Calculated properties

Q: What does MS2 give for chalcopyrite CuInS2?
A: The formation energy is -0.44 eV per atom.
Experiment gives it a formation enthalpy of -222 kJ/mol (give or take 0.034, from 902 to 1,110 K, by Knudsen-cell mass spectrometry).

Task: estimate the OFR2 result for laurite (RuS2).
Answer: formation energy -0.67 eV per atom
In the lab, it shows a formation enthalpy of -48.1 kcal/mol (298 K).

Task: estimate the revPBE+D3 result for Rh2O3 (R-3c, #167).
Answer: lattice constant a 5.153 Å and lattice constant c 13.892 Å
In the lab, Rh2O3 (R-3c) shows a = 5.11, c = 13.82 Å (corundum type).

Task: estimate the B3LYP result for zircon-type TmPO4.
Answer: formation energy -3.28 eV per atom
Experimentally, it has a formation enthalpy of -1965 kJ/mol (powder, 298.15 K, oxide-melt solution calorimetry).

Q: What does vdW-DF2 give for tolbachite (CuCl2) (C2/m, #12) (remark: in its own antiferromagnetic order)?
A: The magnetic moment is 0.00 μB per atom.

Q: What does HSE06+D3 give for CeNiC2 (Amm2, #38)?
A: The volume is 12.9 Å³ per atom.

Q: What does PBE0 give for BiTaO4 (Pnna)?
A: The lattice constant a is 5.658 Å, the lattice constant b is 11.808 Å and the lattice constant c is 4.987 Å.
In the lab, it shows a = 5.638, b = 11.773, c = 4.961 Å (diffraction, on the paper's own axes).

Task: estimate the B3LYP result for YCd4O(BO3)3 (Cm, #8).
Answer: theoretical least direct gap 4.07 eV

Task: estimate the DFT-PBE result for magnetite (Fe3O4) (Fd-3m, #227) (remark: the same as without the splitting, since it is a metal in PBE).
Answer: highest phonon at Γ with LO-TO splitting 599 cm⁻¹

Task: estimate the BLYP result for Ca4PrO(BO3)3 (Cm).
Answer: electronic permittivity 3.14

Q: What does r2SCAN, Reuss's bound at 300 K give for MgCu2-type ZrFe2?
A: The bulk modulus is 132 GPa.
When it is measured, the bulk modulus is 148.2 GPa.

Q: What does revTPSS give for wurtzite CdSe?
A: The theoretical least direct gap is 0.81 eV.
In experiments on CdSe (P63mc), the band gap is 1.8 eV (hexagonal).

Q: What does revPBE give for Eu3S4 (I-43d, #220)?
A: The lattice constant a is 8.662 Å.
In the lab, it shows a = 8.532 Å (Th3P4 type).

Task: estimate the PET-MAD (a learned potential that was trained on r2SCAN), at its own relaxed structure and not DFT's result for monoclinic GaTe.
Answer: formation energy -0.46 eV per atom
In the lab, GaTe (C2/m) shows a formation enthalpy of -78 kJ/mol, or -0.40421 eV/atom (298 K, calorimetry).

Q: What does OFR2 give for TiN?
A: The isotropic shear modulus is 200 GPa, the isotropic Young's modulus is 491 GPa, the isotropic Poisson's ratio is 0.227, the elastic constant C11 is 631 GPa, the elastic constant C12 is 134 GPa and the elastic constant C13 is 134 GPa.
As measured, it has a shear modulus of 192 GPa (cubic), a Young's modulus of 440 GPa, a Poisson's ratio of 0.22 (ceramic), a C11 of 625 GPa (cubic) and a C12 of 165 GPa (cubic).

Task: estimate the DFT-PBE result for UAs2 (P4/nmm, #129) (remark: in its own antiferromagnetic order).
Answer: magnetic moment 0.00 μB per atom